In2B4N3Sb3 (P3m1) by r²SCAN+rVV10 => density of states within about 0.4 eV of the Fermi level 0.169 states/eV per atom
tetragonal Bi2O2Te (I4/mmm) by PBE => bulk modulus 71 GPa
hexagonal AlP3N4 (P-6m2) by r²SCAN+rVV10 => density of states within about 0.2 eV of the Fermi level 0.257 states/eV per atom
hexagonal BeMnN2 (P6_3/mmc) by PBEsol => density of states within about 0.2 eV of the Fermi level 0.368 states/eV per atom, spin polarisation near the Fermi level 97.61 %, largest spin moment on one atom 0.982 μB
tetragonal PbPt2S2Te (P-4m2), -0.8% equibiaxial strain in (100) by PBE (remark: doubtful) => density of states within about 0.4 eV of the Fermi level 0.262 states/eV per atom
rhombohedral HfSSe (R3m) by rev-vdW-DF2 => shear modulus (Hill average) 19.74 GPa, Young's modulus (Hill average) 50.60 GPa, elastic constant C11 136.6 GPa, elastic constant C12 49.53 GPa, elastic constant C13 8.12 GPa
cubic AuGaAl (F-43m), +1.5% equibiaxial strain in (001) by PBEsol => density of states within about 0.2 eV of the Fermi level 0.295 states/eV per atom, mean Fermi velocity 11.13 10⁵ m/s, energy relative to the unstrained cell 2.271 meV/atom, mean in-plane stress, positive in tension 1.394 GPa
YScN2 (C2/m) by PBE (remark: doubtful: it includes the strain energy of another functional's geometry) => formation energy -1.74 eV per atom
Mg2SnBr6, free-standing 2D crystal, strained -1.6% along both in-plane axes by PBEsol => electron affinity 3.41 eV
filled skutterudite BaFe4Sb12 by PBE => formation energy -0.19 eV per atom
tetragonal TeO2 (P4_2/mnm) by PBEsol (remark: doubtful) => density of states within about 0.2 eV of the Fermi level 0.051 states/eV per atom, energy relative to the P212121 structure 193.3 meV/atom
monoclinic YSc4GaN6 (Cm), in the YSc4InN6 lattice by PBEsol (remark: doubtful: the gap is so narrow that the bands may be inverted) => hole mass (harmonic mean over directions) 0.388 m_e
monoclinic ordered Sn0.2Ge0.1Si0.7 (Cm) by HSE06@PBE => calculated band gap 0.86 eV
trigonal Hf2ZrO6 (P-3m1) by HSE06@PBE => calculated smallest direct gap 5.610 eV
InGa2N3 (Cm), -2% biaxial strain in the (001) plane by PET-OMAD-S (machine-learned potential) => volume 12.4 Å³ per atom
orthorhombic AuCuSn8 (C222), +0.8% [010] uniaxial strain by PBE => lattice constant a 6.532 Å, lattice constant b 11.92 Å, lattice constant c 6.562 Å, density 7.864 g/cm³, mean distance to the nearest neighbour 2.824 Å, shortest distance from Sn to its first shell of neighbours 2.813 Å
monoclinic CdMnSe2 (Cm) by PBE0 => largest spin moment on one atom 4.330 μB
SnSrHf2O6 (Amm2) by r2SCAN (remark: doubtful) => hole mass (harmonic mean over directions) 2.433 m_e
wurtzite MgO (P63mc), at 1.5 GPa by PW91 => volume 11.2 Å³ per atom; vs measured: MgO (Fm-3m) at ambient pressure: volume 9.33 Å³/atom (298 K, diffraction)
tetragonal ordered Sn0.5Ge0.5Te (P4/mmm) by PET-OMat-S (machine-learned potential) (remark: without LO-TO splitting) => highest zone-center phonon 88 cm⁻¹
orthorhombic TiPtSi2 (Pmn2_1), -0.75% equibiaxial strain in (001) by optB88-vdW => density of states within about 0.2 eV of the Fermi level 0.425 states/eV per atom
rhombohedral ordered In0.5Ga0.5P0.5As0.5 (R3m), -0.75% [0001] uniaxial strain by r2SCAN => volume 24.2 Å³ per atom
trigonal ZrSi7C8 (P3m1) by r2SCAN (remark: without LO-TO splitting) => highest zone-center phonon 932 cm⁻¹
Mo6AlGa (Pm-3) by PET-MAD-S 1.6 (machine-learned potential) => formation energy -0.22 eV per atom
hexagonal ordered Na0.5Li0.5Se (P6_3/mmc) by PBEsol => electron effective mass 0.28 electron masses
CoO (P63/mmc), on the lattice of FeO by PBE => mean distance to the nearest neighbour 2.141 Å, mean distance from the Co site to its 6 nearest neighbours 2.141 Å
trigonal LiAlS2 (P3m1) by PBEsol => shear modulus (Hill average) 17.36 GPa, Young's modulus (Hill average) 45.96 GPa, elastic constant C11 84.81 GPa, elastic constant C12 40.68 GPa, elastic constant C13 23.51 GPa
Hg2Mg3S4Se (R3m), +1% biaxial strain in the (0001) plane by PBEsol => volume 24.6 Å³ per atom
rhombohedral RbLaS2 (R-3m), +2.4% equibiaxial strain in (10-10) by PBEsol => static dielectric constant 13.5
cubic TiF (Fm-3m), pressure: 10 GPa by r2SCAN => density of states within about 0.2 eV of the Fermi level 0.977 states/eV per atom
B2 CoGa (Pm-3m) by PBEsol => volume 11.6 Å³ per atom; vs measured: volume 11.92 Å³/atom (diffraction)
trigonal ordered In0.5Ga0.5Se (P3m1), -0.75% equibiaxial strain in (0001) by PBE+D3(BJ) => volume 26.6 Å³ per atom